Formula & Symmetry & System & Theory & Remark & Result & lab value \\
\hline
gas-phase dissociation Sc(NMe2)2(OH)⁻ → Sc(NMe2)(OH) + NMe2⁻ & - & - & ωB97M-V//ωB97X-D3(BJ) & not checked against measurements & dissociation energy at 0 K 3.40 eV & - \\
palladium substituting for a single rhodium atom 3.3 Å beneath the silicon-terminated (011) surface of RhSi in the MnP structure & - & indices refer to a cell with b < a < c & r2SCAN+rVV10 on rescaled rev-vdW-DF2 geometries & the same calculation in rev-vdW-DF2 missed its lab check on pure metals & formation energy of substitutional Pd on the Rh site (referenced to the elemental solids) 0.46 eV & - \\
Pt2Al3 & P-3m1 & free-standing 0.97 nm diameter [0001] nanowire, 24 atoms per repeat, as Al14Pt10, 300 K, current along the wire & PBEsol + non-self-consistent spin-orbit coupling on rescaled r2SCAN geometries & not checked against measurements & ballistic quantum conductance at ΔE$_F$ = -0.2 eV 4.16 G₀; ballistic quantum conductance at ΔE$_F$ = -0.1 eV 3.65 G₀; ballistic quantum conductance at ΔE$_F$ = +0.1 eV 4.03 G₀; ballistic quantum conductance at ΔE$_F$ = +0.2 eV 4.52 G₀ & - \\
SiO$_2$(101) (α-cristobalite, 4.9 single silanols/nm²) & - & band of the Si-O stretch of OH bonded to Si (the lower in wavenumber of 2 such; 3 modes per cell) at the reacting site after the step Ge-O-H* + HfCl4 → Ge-O-HfCl3* + HCl (earlier: GeCl4 binds at O-H and loses Cl as HCl, then H2O replaces the grafted group's Cl with OH, releasing HCl (three times)), in-plane cell area of 1.6 nm² & PBEsol & not checked against measurements; the product may have lower forms; rough, from few k-points & I$_{IR}$ per cell (in-plane, x + y) 630 km/mol & - \\
BN & - & recoil event initiated on the boron sublattice, hexagonal BN structure, atom with 3 N neighbours, 192 atoms at 0 K, lattice from r2SCAN+rVV10, recoil direction [-1 0.31 0.69 0.57] (47° from a bond), passing 0.8 Å from the N atom 4.0 Å along the path, one run with a 42.8 eV recoil & RPBE on r2SCAN geometries & not checked against measurements & highest potential energy of any trajectory frame, referenced to the ideal crystal 32.57 eV & - \\
Ru(10-10) (clean surface) & - & ordered monolayer of the phosphonic acid C8H19O3P (R-PO(OH)2 → RPO3H* + ½ H2, R = octyl), coverage 4.36 molecules nm⁻², 1 per surface cell & rev-vdW-DF2 & not checked against measurements & energy of reaction per attached molecule starting from the unfunctionalised substrate and the gas (negative if downhill) -2.97 eV; grafting energy per unit area from the vapour onto the ungrafted surface (negative = favourable) -13.0 eV/nm²; work function of the unfunctionalized surface 5.04 eV & - \\
Ca-Ta co-doped m-Hf$_{0.5}$Zr$_{0.5}$O$_2$ (P21/c), 3.12 cat% Ca and 6.25 cat% Ta & - & fully relaxed Zr$_{15}$Hf$_{14}$Ta$_2$CaO$_{64}$ supercell, one special quasi-random structure & LDA & - & average clamped static dielectric constant 18.9; lowest eigenvalue of the clamped static dielectric tensor 15.2; ε$_2$^S (static, ε$_1$^S ≤ ε$_2$^S ≤ ε$_3$^S, principal values) 19.7; highest principal static k value at fixed strain 21.7 & - \\
a-InGaZnO (In:Ga:Zn = 3:1:1) & - & In atom (bonded to 4 O; to 5 O without the defect; 2.28 Å from the defect) at an O vacancy (charge 0; the missing O was bonded to 2 In and 2 Zn; nearest metals Zn at 1.5 Å, In at 1.9 Å, In at 2.3 Å, Zn at 2.3 Å and Zn at 3.5 Å) & HSE06 on r2SCAN geometries & such values missed their lab check, which had only other elements; a learned potential made the glass; it may ionize in a larger cell & quadrupole coupling constant C_Q of ¹¹⁵In -282 MHz & - \\
the aqueous oxidation of the Si-Ge bond of SiH(OH)2-GeH3 (a cluster model of SiGe) by H2O2 with HF & - & 3 further explicit waters, etchant at 1 mol/L, its parts already together, multistep oxidation & ωB97M-V/SMD//B3LYP-D4 & this method missed its lab check & E$_{el}$(product complex) − E$_{el}$(separated reactants) -525.6 kJ/mol & - \\
amorphous Ga-Zn oxide (Ga:Zn = 5:1) & - & O atom (bonded to 2 Ga and 1 Zn; 3.99 Å from the defect) at interstitial H (charge +1; as a hydroxyl; nearest metals Ga at 2.3 Å, Ga at 2.4 Å, Ga at 2.6 Å, Zn at 2.6 Å and Ga at 3.1 Å) & HSE06 on r2SCAN geometries & such values missed their lab check; a learned potential made the glass & ¹⁷O QCC (C_Q) 5.82 MHz & - \\
oxygen vacancy with incorporated sulfur near the interface between amorphous La$_2$O$_3$ and the amorphous SiO$_2$ beneath it & - & distance from interface 1 into the amorphous La$_2$O$_3$: 1.8 Å & HSE06 & one site in one model; the defect moves or rebonds away from this site; a lower structure may be missing; the passivant doesn't stay bonded at the defect; includes a wider rearrangement of the stack; an unsure charge correction; its depth differs with its charge; not checked against measurements & binding energy of S relative to a free S atom (positive if bound), Fermi level at the VBM of amorphous La$_2$O$_3$ 13.49 eV; E$_{bind}$ of S (isolated-atom reference, positive = stable against loss of the atom), E$_F$ at mid-gap of amorphous La$_2$O$_3$ 4.05 eV & - \\
gas-phase ligand exchange Ni(CH2CHCH2)Cp + SiF4 → NiCpF + SiF3CH2CHCH2 & - & - & ωB97M-V//ωB97X-D3(BJ) & not checked against measurements; spin-contaminated & ΔH$_{TS}$ (298 K, singlet, step 1 of 2, vs. separated reactants) 122.6 kJ/mol & - \\
monoclinic Ga$_2$O$_3$ & - & Ga vacancy defect next to Ca at the Ga position (Vac$_{Ga}$–Ca$_{Ga}$), at Ga sites with 4 O neighbors (average 1.84 Å) and 6 O neighbors (average 2.00 Å), spin moment 1 μB in the +1 charge state and 2 μB in the 0 charge state & r²SCAN & the same atoms are lower as another defect; the spin is unsure; may be a broken-symmetry spin state; such values missed their lab check & effective harmonic phonon energy of the q = +1 potential energy curve in the +1/0 configuration coordinate diagram 28 meV; relaxation energy in charge state 0, from the equilibrium geometry of charge state +1 0.93 eV; Huang–Rhys factor S for relaxation in charge state 0 from the geometry of charge state +1 25; effective harmonic phonon energy of the q = 0 potential energy curve in the +1/0 configuration coordinate diagram 30 meV & - \\
wurtzite BeO & P6$_3$mc, No. 186 & B at the Be position next to B at the Be position (B$_{Be}$–B$_{Be}$), charge 0, atom: O with 1 B at 1.40 Å and 2 Be at 1.57 to 1.58 Å, 1.4 Å from the defect & r²SCAN & - & QTAIM atomic charge of O in the ground state -1.66 e; Bader charge difference Δq of O (defective minus pristine crystal) 0.06 e & - \\
T-phase (P4mm) PbZr$_{0.5}$Ti$_{0.5}$O$_3$ (001) layer between two grounded V (001) contacts & - & 16 cation planes thick, ending in (Zr,Ti)O2 below and PbO above, ordered alloy, bcc V strained to fit the film, single domain & r2SCAN+rVV10 & not checked against measurements & algebraically smaller principal strain of the electrode made commensurate with the film (compression negative) -5.3 %; principal strain ε$_{max}$ of the electrode constrained to the film lattice (negative if compressive) -5.3 % & - \\
one Ga adatom on free-standing monolayer 1H-MoS$_2$ carrying a columnar O double substitution of S & - & at its final position after adsorption & r2SCAN+rVV10 & - & net atomic charge of Ga from Bader analysis 0.77 e; nearest-neighbor Ga–O distance 2.03 Å & - \\
amorphous Ga-Zn oxide (Ga:Zn = 1:5) & - & O atom (bonded to 3 Ga at 1.87 to 1.93 Å), defect-free, quenched sample 7 & r²SCAN & such values missed their lab check; a learned potential made the glass & ¹⁷O QCC (C_Q) 4.67 MHz; η$_Q$ 0.38 & - \\
C & Fd-3m, No. 227 & substitutional Mo impurity (Mo$_{C}$), charge -1, spin 1/2, about D2d symmetry, nucleus: Mo with 12 C at 1.86 to 2.59 Å, part of the defect and with the most spin & HSE06 & transition-metal guests' couplings missed their lab check; the orbital term is left out, and may be large & ⁹⁵Mo principal hyperfine coupling constant of smallest magnitude 0.12 MHz; principal value of A(⁹⁵Mo) second largest in magnitude 70.5 MHz; ⁹⁵Mo principal hyperfine coupling constant of largest magnitude 70.5 MHz; ⁹⁵Mo Fermi-contact coupling A$_{FC}$ (core-polarization part) 13.1 MHz & - \\
Mo$_3$Si & Pm-3n, No. 223 & vacancy-mediated migration of vanadium, Mo-site substitutional–vacancy pair, vacancy also on the Mo site & PBEsol on r2SCAN geometries & not checked against measurements; activation energies built on it missed their lab check & E$_m$ (3D) 2.97 eV; maximum saddle-point energy of the dopant-moving jumps, with the lowest dopant–vacancy pair as zero 2.97 eV & - \\
4H-SiC & - & O at the C position next to N at the C position (O$_{C}$–N$_{C}$), hh configuration (hexagonal C site + hexagonal C site), total magnetic moment 1 μB for q = +2 and 0 μB for q = +1, metastable configuration for q = +1 & HSE06 + one-dimensional multiphonon theory & the pair isn't bound at some charges; such values missed their lab check badly, and real capture can be far faster & direct multiphonon hole capture cross-section at room temperature, charge state +1 4.2e-19 cm²; direct multiphonon hole capture cross-section at 150 K, charge state +1 3.7e-20 cm²; direct multiphonon hole capture cross-section at 450 K, charge state +1 1.5e-18 cm²; hole trapping coefficient at room temperature via direct multiphonon emission, trap charge state +1 prior to capture 3.8e-12 cm³/s; E$_a$(σ$_p$) near 300 K, q = +1 before capture 0.09 eV & - \\
initially bare amorphous HfO2, then modified (O replaced by 2 Br: 0.8 per nm²) & - & recoil ejection of HfBr from the surface, kick along the outward normal to the group HfBr as a whole with ligands that it shared with its neighbours, which has 5 Hf-O and 1 Br-Hf bonds to the surface and whose Hf lies 1.65 Å below the highest atom, 1.19 nm² cell at 0 K & r2SCAN molecular dynamics & not checked against measurements; it probably comes clear as an ion, and the cost of making it neutral is counted; a learned potential made the glass & estimated outward kinetic energy E$_k$ retained by HfBrO$_2$ after ejection by a recoil of 20.77 eV 0.44 eV & - \\
interstitial K in amorphous WSi$_2$ & - & starting positions at the largest voids, after relaxation, mean over sites & r²SCAN & not checked against measurements; a learned potential made the glass & solution energy relative to bulk K 2.90 eV & - \\
a-InGaZnO (In:Ga:Zn = 1:3:6) & - & Ga atom (with a share of the trapped electrons; neighbours O at 1.89, 1.92 and 1.93 Å; nearest metal Zn at 2.37 Å; 3.08 Å from the defect) at an O vacancy holding one H (charge -1; as H on metal; the missing O was bonded to 2 Ga and 2 Zn; nearest metals Zn at 1.8 Å, Zn at 2.2 Å, Ga at 2.7 Å, Ga at 3.1 Å and Ga at 3.4 Å) & r²SCAN & a learned potential made the glass; it may ionize in a larger cell; metals trap two of the electrons, and in HSE06 such forms are almost never as stable as charge +1 & change in s-orbital occupation in the atomic sphere relative to the same atom in the defect-free structure 0.14 & - \\
CaAg$_2$ & Imma, No. 74 & - & r²SCAN & - & lattice parameter a 4.6842 Å; cell parameter along the b axis 7.2699 Å; c-axis lattice parameter 8.1183 Å & a = 4.68, b = 7.26, c = 8.14 Å (diffraction, on the paper's own axes) \\